First-principles data

Formula & Symmetry & Case & Functional & Remark & Result & experimental value \\
\hline
dolomite CaMgC2O6 & R-3 & -2% biaxial strain in the (0001) plane & PET-OMat-S (machine-learned potential) & - & average κ$_{L}$ at 300 K 6.650 W/(m K); lattice thermal conductivity perpendicular to the c axis at 300 K 7.050 W/(m K); c-axis κ$_{lat}$ at 300 K 5.850 W/(m K); mean κ$_{lat}$ of the monoisotopic crystal at T = 300 K 6.693 W/(m K) & unstrained CaMgC2O6 (dolomite, R-3): thermal conductivity 5.3 W/(m K) (at Earth-surface temperature), thermal conductivity 4.7 W/(m K) (single crystal, in the basal plane, 298 K), thermal conductivity 4.3 W/(m K) (single crystal, along c, 298 K) \\
T2-MgAl2C2 & P-3m1 & - & PET-OMat-S (machine-learned potential) & - & average κ$_{L}$ at 300 K 17.59 W/(m K); lattice thermal conductivity perpendicular to the c axis at 300 K 19.27 W/(m K); c-axis κ$_{lat}$ at 300 K 14.24 W/(m K); mean κ$_{lat}$ of the monoisotopic crystal at T = 300 K 18.10 W/(m K) & - \\
Be4TeSe3 & P-43m & - & DFT-PBEsol & - & average κ$_{L}$ at 300 K 52.48 W/(m K); mean κ$_{lat}$ of the monoisotopic crystal at T = 300 K 83.69 W/(m K) & - \\
cubic indium(III) phosphide & F$\bar{4}$3m & - & DFT-PBEsol & - & average κ$_{L}$ at 300 K 67.84 W/(m K); mean κ$_{lat}$ of the monoisotopic crystal at T = 300 K 68.61 W/(m K) & thermal conductivity 0.68 W/(cm K) (300 K, n-type) \\
half-Heusler NiScSb & - & +1.2% [001] uniaxial strain & PET-OMat-S+D3(BJ) (machine-learned potential) & - & average κ$_{L}$ at 300 K 14.87 W/(m K); lattice thermal conductivity perpendicular to the c axis at 300 K 15.25 W/(m K); c-axis κ$_{lat}$ at 300 K 14.12 W/(m K); mean κ$_{lat}$ of the monoisotopic crystal at T = 300 K 15.38 W/(m K) & unstrained NiScSb (F-43m): thermal conductivity 8.1 W/(m K) (295 K, measured total) \\
diamond (carbon) & - & external pressure of 10 GPa & DFT-PBEsol & - & average κ$_{L}$ at 300 K 2586 W/(m K); mean κ$_{lat}$ of the monoisotopic crystal at T = 300 K 3522 W/(m K) & C (diamond, Fd-3m) at ambient pressure: thermal conductivity 2000 W/(m K) (type I) \\
cubic strontium chloride & - & +1% (110) biaxial strain & PET-MAD-S 1.6 (machine-learned potential) & - & average κ$_{L}$ at 300 K 2.301 W/(m K); mean κ$_{lat}$ of the monoisotopic crystal at T = 300 K 2.313 W/(m K) & unstrained SrCl2 (Fm-3m): thermal conductivity 2.3 W/(m K) (300 K) \\
Li2O & Fm-3m & +2.25% shear strain between [001] and [110] & DFT-PBEsol & doubtful & average κ$_{L}$ at 300 K 19.03 W/(m K); mean κ$_{lat}$ of the monoisotopic crystal at T = 300 K 19.58 W/(m K) & - \\